Computed values

cubic LiMoOsAl in F$\bar{4}$3m, +2.4% biaxial strain in the (001) plane
functional: PBEsol
wavenumber of the lowest-lying optical phonon at the Brillouin zone centre (negative if imaginary): 174.8 cm⁻¹

monoclinic Lu$_{2}$AlSn$_{3}$O$_{6}$ in C2/m
functional: PBEsol
wavenumber of the lowest-lying optical phonon at the Brillouin zone centre (negative if imaginary): 44.07 cm⁻¹

GaAl2N3 in Imm2, at 10 GPa
functional: PBEsol
wavenumber of the lowest-lying optical phonon at the Brillouin zone centre (negative if imaginary): 210.0 cm⁻¹
average ε$_{∞}$: 4.893
static refractive index n(0) averaged over directions: 2.212
measured: GaAl2N3 (alloy, P63mc): refractive index 2.211 (film, along c, prism coupling at 632.8 nm)

monoclinic ZnAgGaTe$_{3}$ in Cm
functional: PET-MAD-S 1.6 (machine-learned potential)
wavenumber of the lowest-lying optical phonon at the Brillouin zone centre (negative if imaginary): 36.56 cm⁻¹
average lattice thermal conductivity at 300 K: 3.860 W m-1 K-1
κ$_{l}$,avg (300 K, no isotope scattering): 3.901 W m-1 K-1

orthorhombic AgCuAl$_{2}$ in Pmm2
functional: PBEsol
wavenumber of the lowest-lying optical phonon at the Brillouin zone centre (negative if imaginary): 91.26 cm⁻¹
electron-phonon coupling constant λ: 0.222
electronic mean free path ℓ at 300 K: 22.67 nm

rhombohedral Lu$_{2}$PbI$_{2}$ in R$\bar{3}$m, -0.75% biaxial strain in the (0001) plane
functional: r²SCAN+D3(BJ)
wavenumber of the lowest-lying optical phonon at the Brillouin zone centre (negative if imaginary): 56.16 cm⁻¹

tetragonal LaYO$_{2}$Te in I4mm
functional: r2SCAN
wavenumber of the lowest-lying optical phonon at the Brillouin zone centre (negative if imaginary): 69.36 cm⁻¹
average lattice thermal conductivity at 300 K: 6.300 W m-1 K-1
phonon thermal conductivity perpendicular to the c-axis at 300 K: 7.924 W m-1 K-1
κ$_{l}$,avg (300 K, no isotope scattering): 6.400 W m-1 K-1

trigonal BaLaAg$_{2}$Sn$_{2}$ in P$\bar{3}$m1
functional: PBEsol
wavenumber of the lowest-lying optical phonon at the Brillouin zone centre (negative if imaginary): 34.98 cm⁻¹
ρ$_{ab}$ (phonon-limited, 300 K): 36.55 μΩ-cm
phonon contribution to the c-axis resistivity at 300 K: 94.32 μΩ-cm
electron-phonon coupling constant λ: 0.291
electronic mean free path ℓ at 300 K: 9.364 nm

trigonal TaHfMoS$_{6}$ in P3m1, on the lattice of TaTiMoS6
functional: r²SCAN+D3(BJ)
wavenumber of the lowest-lying optical phonon at the Brillouin zone centre (negative if imaginary): 20.60 cm⁻¹

3R-niobium diselenide
functional: r²SCAN+D3(BJ)
wavenumber of the lowest-lying optical phonon at the Brillouin zone centre (negative if imaginary): 134.4 cm⁻¹

orthorhombic zinc metavanadate (ZnV$_{2}$O$_{6}$) in Amm2, +2% biaxial strain in the (001) plane
functional: r2SCAN
wavenumber of the lowest-lying optical phonon at the Brillouin zone centre (negative if imaginary): 43.80 cm⁻¹
average ε$_{∞}$: 3.777
static refractive index n(0) averaged over directions: 1.943

wurtzite gallium phosphide in P6$_{3}$mc, at 2 GPa
functional: r²SCAN+D4
wavenumber of the lowest-lying optical phonon at the Brillouin zone centre (negative if imaginary): 78.74 cm⁻¹
average ε$_{∞}$: 9.070
static refractive index n(0) averaged over directions: 3.012
measured: GaP (cubic, F-43m) at ambient pressure: electronic permittivity 9.11; GaP (sphalerite, F-43m) at ambient pressure: refractive index 3.37

Ru4NiPd3P4 in P-43m
functional: HSE06
wavenumber of the lowest-lying optical phonon at the Brillouin zone centre (negative if imaginary): 98.88 cm⁻¹

monoclinic ordered AlP$_{0.5}$Sb$_{0.5}$ in Cm
functional: PBEsol
wavenumber of the lowest-lying optical phonon at the Brillouin zone centre (negative if imaginary): 51.96 cm⁻¹

tetragonal CdIn$_{2}$SiN$_{4}$ in I$\bar{4}$2m, at 10 GPa
functional: HSE06
wavenumber of the lowest-lying optical phonon at the Brillouin zone centre (negative if imaginary): 125.8 cm⁻¹

monoclinic Cd$_{3}$In$_{2}$GaP$_{3}$Se$_{3}$ in Cm, at 2 GPa
functional: r2SCAN
wavenumber of the lowest-lying optical phonon at the Brillouin zone centre (negative if imaginary): 42.11 cm⁻¹